DFT results

Within r2SCAN, Ti3C2N (#164) is found to have a mean atomic volume of 9.9 Å³/atom. nitrogen dioxide (#204) was studied in DD-RSH-CAM, where its calculated Eg (direct) equals 7.947 eV. SnTe3 (#123) was studied in PBEsol (remark: doubtful), where its N(E) within ~0.2 eV of EF equals 0.519 states/eV per atom and its average Fermi velocity equals 9.367 10⁵ m/s. IrVGe (#216) was studied in HSE06, where its calculated band gap Eg equals 1.29 eV. Within PET-OMAD-S (machine-learned potential), CaLaN4 (C2) is found to have an enthalpy of formation of -0.70 eV/atom. BiLi4K2Sb (#25) (uniaxial ε_[001] = -2.25%, ε⊥ = 0) was studied in PBEsol, where its calculated Eg (direct) equals 0.666 eV. ZrS2Br2 (#12) (+2% biaxial strain parallel to (001), zero out-of-plane strain) was studied in rVV10 (remark: without LO-TO splitting), where its highest-frequency Γ mode without LO–TO splitting equals 514 1/cm. ZnHgCdSe3 (#156) was studied in PBEsol, where its mean atomic volume equals 26.4 Å³/atom. Within LDA+U, SnHf2GeO8 (#35) is found to have a calculated band gap Eg of 2.44 eV. Au5GeSb (#123) was studied in PBEsol, where its mass per unit volume equals 14.75 g/cm^3, its mean nearest-neighbor separation equals 2.730 Å, its a-axis length equals 4.411 Å, its c-axis length equals 6.822 Å and its average distance from the Ge site to its 8 nearest neighbors equals 2.644 Å. Within r2SCAN0, ErCsS2 (#166) is found to have a largest single-site spin moment (m_max) of 2.955 μB. Within MACE-MPA-0+D3(BJ) (machine-learned potential), Mg2Ge2PBiAs2 (#5) is found to have an elastic-constant Debye temperature TD of 190.1 K. PtFeCaSi2 (#119) was studied in HSE06, where its C33 equals 217.3 GPa, its C44 equals 85.68 GPa, its Voigt-Reuss-Hill Poisson ratio ν_VRH equals 0.214, its polycrystalline longitudinal sound velocity equals 5.928 km s⁻¹, its polycrystalline transverse sound velocity equals 3.576 km s⁻¹ and its elastic-constant Debye temperature TD equals 467.2 K. In experiments on GeTe (R3m), the highest zone-centre phonon is 122 cm⁻¹ (rhombohedral, A1 mode, Raman). Within PBEsol, α-germanium monotelluride (remark: without LO-TO splitting) is found to have a highest-frequency Γ mode without LO–TO splitting of 120 1/cm. Pb3SeTe2 (#164) was studied in r2SCAN, where its mean atomic volume equals 33.0 Å³/atom. Mg2AsN3 (#36) was studied in r2SCAN (remark: without LO-TO splitting), where its highest-frequency Γ mode without LO–TO splitting equals 838 1/cm. Within LDA, SnZrTiHf (#99) is found to have a N(E) within ~0.2 eV of EF of 1.392 states/eV per atom and an average Fermi velocity of 2.245 10⁵ m/s. Experimentally, AgAlS2 (chalcopyrite, I-42d) has a band gap of 3.13 eV. Within WC, silver aluminum disulfide (#166) is found to have a calculated band gap Eg of 1.59 eV. In2Ga3P4Sb (#8) was studied in r2SCAN, where its hole effective mass (harmonic mean over directions) equals 0.168 m_e. Within r2SCAN+D3(BJ), Al2Se5 (C2/m) (-1% uniaxial strain along [010]) is found to have an energy relative to the unstrained structure of 0.731 meV atom⁻¹ and a σ (uniaxial, tension positive) of -0.947 GPa. Experiment gives Ga0.25Al0.75N (alloy, wurtzite, P63mc) a band gap of 5.25 eV (film, 300 K, deep-UV photoluminescence). Within HSE06, ordered Ga0.25Al0.75N (#166) (+1.5% [1-100] uniaxial strain) is found to have a calculated band gap Eg of 4.37 eV. Within PBEsol, La3AuAl3Si2 (P-62m) is found to have a lowest q = 0 optical phonon frequency ν_opt (minus sign if imaginary) of 55.37 1/cm, a ρab (phonon-limited, 300 K) of 101.5 μΩ-cm, a c-axis ρe-ph at room temperature of 203.5 μΩ-cm, an EPC constant λ of 0.941 and an electron mean free path (EMFP) at room temperature of 2.635 nm. Within HSE06, Zn2SrTeO6 (#148) is found to have a calculated Eg (direct) of 4.378 eV, a Voigt–Reuss–Hill shear modulus of 46.83 GPa, a Hill-averaged Young's modulus of 122.1 GPa, a C11 of 227.3 GPa, a C12 of 102.2 GPa and a C13 of 51.73 GPa. Within LDA, Zn2CuMgSe4 (#121) is found to have a N(E) within ~0.4 eV of EF of 0.545 states/eV per atom.